With r2SCAN meta-GGA, we obtain for 4H-ZnS (space group P6$_{3}$mc) (remark: signs depend on the cell's orientation) an ionic contribution to the Pockels coefficient r$_{33}$ of -0.49 pm/V, an ionic contribution to the Pockels coefficient r$_{13}$ of 0.28 pm/V and an ionic contribution to the Pockels coefficient r$_{51}$ of 0.28 pm/V.
With HSE06 with spin–orbit coupling, we obtain for holes in AlBa$_{2}$Te$_{4}$ (space group P2$_{1}$/m) a Seebeck coefficient S at T = 900 K and doping concentration 1e+18 cm⁻³ of 1 μV/K, a Seebeck coefficient S at T = 900 K and doping concentration 1e+19 cm⁻³ of 1 μV/K, a Seebeck coefficient S at T = 900 K and doping concentration 1e+20 cm⁻³ of 1 μV/K and a Seebeck coefficient S at T = 900 K and doping concentration 1e+21 cm⁻³ of 3 μV/K.
Calculations on AlInSr$_{2}$O$_{5}$ (space group Cmc2$_{1}$) (at 300 K) with r2SCAN meta-GGA yield a frequency at which the normalised accumulated lattice thermal conductivity reaches 50% of 64 cm-1 and a frequency at which the normalised accumulated lattice thermal conductivity reaches 90% of 225 cm-1.
Calculations on CrMgP$_{2}$O$_{7}$ (space group C2) with r2SCAN+U and HSE06 (remark: signs depend on the cell's orientation) yield a piezoelectric modulus d$_{34}$ of 10.2 pC/N and a piezoelectric modulus d$_{36}$ of -6.4 pC/N.
Calculations on Nb3O7F (space group Cm) with r2SCAN meta-GGA yield a refractive index for light polarized at θ = 81° from z and φ = 180° from x of 2.185, a refractive index for light polarized along the b axis of 2.211 and a refractive index for light polarized at θ = 9° from z and φ = 0° from x of 2.323.
Calculations on T′-samarium cuprate with HSE06 hybrid DFT yield an ε$_{∞}$ of 4.66, a refractive index n of 2.16, a birefringence of 0.270, a R (below E$_{g}$) of 0.135 and an electronic polarizability of 12.0 Å³ per formula unit. Experiment gives it an electronic permittivity of 6.5 (single crystal, in the basal plane, 300 K, infrared reflectance).
With r2SCAN and HSE06, we obtain for IrNd$_{2}$K$_{2}$O$_{7}$ (space group R-3c) a position of the strongest infrared absorption band of 374 cm-1, a highest infrared intensity among the vibrational modes of 2650 km/mol, a total infrared intensity of 9717 km/mol and a highest polar longitudinal optical phonon frequency of 695 cm-1.
With r2SCAN+rVV10, we obtain for Er$_{5}$Sb$_{3}$ (space group P6$_{3}$/mcm) an Er c-axis RMS displacement at 298 K of 0.086 Å, a u$_{rms}$ of Er perpendicular to c at 298 K of 0.081 Å, a Sb c-axis RMS displacement at 298 K of 0.089 Å and a u$_{rms}$ of Sb perpendicular to c at 298 K of 0.075 Å.
Calculations on Cu$_{2}$BaSe$_{2}$ (space group I4/mmm) with HSE06 with spin–orbit coupling yield an intrinsic carrier concentration at 600 K of 6.4e+14 per cm³ and an intrinsic carrier concentration at 900 K of 6.5e+16 per cm³.
With r2SCAN with spin–orbit coupling, we obtain for electrons in Mg6ZrS8 (space group Fm-3m) a Seebeck coefficient S at T = 600 K and doping concentration 1e+18 cm⁻³ of -734 μV/K, a Seebeck coefficient S at T = 600 K and doping concentration 1e+19 cm⁻³ of -536 μV/K, a Seebeck coefficient S at T = 600 K and doping concentration 1e+20 cm⁻³ of -338 μV/K and a Seebeck coefficient S at T = 600 K and doping concentration 1e+21 cm⁻³ of -145 μV/K.
Calculations on La2NiPt3Si4 (space group P-4m2) with PBEsol with spin–orbit coupling yield an energy below which phonons contribute half of the electrical resistivity at 77 K of 9.0 meV.
Calculations on Sr$_{3}$Si$_{2}$P$_{4}$ (space group C2/c) with r2SCAN+rVV10 yield an avg. on-site spring constant k of Sr of 77 N/m, an avg. on-site spring constant k of Si of 218 N/m and an avg. on-site spring constant k of P of 133 N/m.